First-principles data

Q: What does GGA-PBEsol give for ZnIn2Se4 in P-42m?
A: The calculated smallest direct gap is 0.877 eV.
In experiments on ZnIn2Se4 (phase not stated), the smallest direct gap is 2.0 eV.

Task: estimate the r²SCAN+rVV10 result for Pb3O4 in P42/mbc (ε_biax = +2% in the (100) plane).
Answer: calculated smallest direct gap 1.488 eV

Q: What does DSH give for ordered Pb2CdO2Br0.5Cl1.5 in P1 (+1.5% (010) biaxial strain, out-of-plane dimension fixed)?
A: The calculated smallest direct gap is 4.279 eV.

Q: What does HSE give for Be2BO3H in R-3c (ε_biax = -1.5% in the (0001) plane)?
A: The calculated smallest direct gap is 7.832 eV, the hole mass (harmonic mean over directions) is 1.417 m_e, the energy relative to the unstrained cell is 6.129 meV/atom and the mean in-plane stress, positive in tension is -6.762 GPa.

Task: estimate the DD-RSH-CAM result for C17H15NO4 in P1 (at a pressure of 6 GPa).
Answer: calculated smallest direct gap 4.329 eV

Q: What does GW (G0W0@PBEsol) give for wadsleyite (Mg2SiO4) in Imma?
A: The calculated smallest direct gap is 7.534 eV.
When Mg2SiO4 (forsterite, Pnma) is measured, the band gap is 7.8 eV.

Task: estimate the PBE0 result for HgMg2S3 in P3m1.
Answer: calculated smallest direct gap 2.716 eV

Task: estimate the revTPSS result for Sr3Ta2O8 in R-3m.
Answer: calculated smallest direct gap 4.278 eV

Q: What does rev-vdW-DF2 give for BaAl2SnO6 in P21/c (at a pressure of 2.5 GPa)?
A: The calculated smallest direct gap is 2.971 eV.

Q: What does HSE give for TiZrSnS6 in R3 (keeping the TiVSnS6 lattice)?
A: The calculated smallest direct gap is 1.631 eV.

Q: What does AK13 give for Ca2Ga2O5 in Ima2 (+1.2% uniaxial strain parallel to [010])?
A: The calculated smallest direct gap is 3.446 eV.

Q: What does HLE17 give for CO2 in R-3c (at a pressure of 1 GPa)?
A: The calculated smallest direct gap is 8.309 eV.

Task: estimate the HSE06+D3 result for C10H12O8 in P-1 (at a pressure of 4 GPa).
Answer: calculated smallest direct gap 4.514 eV

Task: estimate the HSE result for KCuH3 in I4/mmm (on the lattice of KAuH3).
Answer: calculated smallest direct gap 2.424 eV

Task: estimate the HSE result for KHgF3 in Pm-3m.
Answer: calculated smallest direct gap 5.168 eV, shear modulus (Hill average) 14.33 GPa, Young's modulus (Hill average) 39.63 GPa, elastic constant C11 94.73 GPa, elastic constant C12 37.49 GPa and elastic constant C44 8.66 GPa

Q: What does SCAN+rVV10 give for Rb2TiWN4 in I-4 (-1% biaxial strain in the (001) plane)?
A: The calculated smallest direct gap is 2.182 eV.

Task: estimate the r²SCAN result for LaNa2BiS4 in P2/m.
Answer: calculated smallest direct gap 2.533 eV

Q: What does HSE give for ordered Ba0.75Sr0.25NiO2 in Imm2 (-1% uniaxial strain parallel to [001])?
A: The calculated smallest direct gap is 3.004 eV.

Q: What does MS-B86bl give for Cd2Zn4Se3Te3 in P3m1?
A: The calculated smallest direct gap is 0.339 eV.

Q: What does MS2 give for rhombohedral LaCoO3 (+1% (0001) biaxial strain, out-of-plane dimension fixed)?
A: The calculated smallest direct gap is 1.099 eV.
Measurements on unstrained LaCoO3 (R-3c) find a band gap of 0.3 eV.

Q: What does HSE give for ordered Zn0.5Cd0.5Sn2O3 in Pm?
A: The calculated smallest direct gap is 1.948 eV.

Q: What does HSE give for RbGaAsH in P63mc?
A: The calculated smallest direct gap is 1.855 eV, the shear modulus (Hill average) is 23.98 GPa, the Young's modulus (Hill average) is 58.56 GPa, the elastic constant C11 is 80.20 GPa, the elastic constant C12 is 27.14 GPa and the elastic constant C13 is 15.57 GPa.

Task: estimate the DD-PBE0 result for NaHCl2 in Pnnm (+3% uniaxial strain parallel to [010]).
Answer: calculated smallest direct gap 8.775 eV

Q: What does HSE give for Cu2MgCl4 in Aem2 (at a pressure of 0.5 GPa)?
A: The calculated smallest direct gap is 2.955 eV.

Task: estimate the evGW@r²SCAN result for Ba3ZnP2O in P4/mmm (at a pressure of 3 GPa).
Answer: calculated smallest direct gap 1.422 eV

Task: estimate the HSE06+D3(BJ) result for C18H14N2S4 in P21/c (ε_biax = +1% in the (100) plane).
Answer: calculated smallest direct gap 3.174 eV, energy relative to the unstrained cell 0.135 meV/atom and mean in-plane stress, positive in tension 0.196 GPa

Q: What does HSE give for hexagonal ZnTe in P63mc?
A: The calculated smallest direct gap is 2.286 eV.
Measurements on ZnTe (P63mc) find a band gap of 2.3 eV (nanostructure, micro-photoluminescence of single nanowires at room temperature).

Q: What does r²SCAN give for Cs2InBiBr6 in Fm-3m (ε_biax = +2% in the (001) plane)?
A: The calculated smallest direct gap is 1.047 eV.

Task: estimate the r²SCAN result for hexagonal LiO in P63/mmc (+1.5% uniaxial deformation along [1-100], cell otherwise fixed).
Answer: calculated smallest direct gap 2.784 eV
As measured, unstrained LiO (P63/mmc) has an optical gap of 3.0 eV (powder, 295 K, UV/Vis diffuse reflectance).

Task: estimate the DFT-LDA result for rhombohedral Bi2Se3 in R-3m (+1% uniaxial strain along [11-20]).
Answer: calculated smallest direct gap 0.262 eV
As measured, unstrained Bi2Se3 (tetradymite, R-3m) has a band gap of 0.27 eV (298 K).

Task: estimate the r²SCAN50 result for SbSe2 in C2/m (ε_biax = +2% in the (001) plane).
Answer: calculated smallest direct gap 3.476 eV

Q: What does PBEsol0 give for rocksaline MgMoN2 (+0.5% uniaxial strain parallel to [11-20])?
A: The calculated smallest direct gap is 3.130 eV.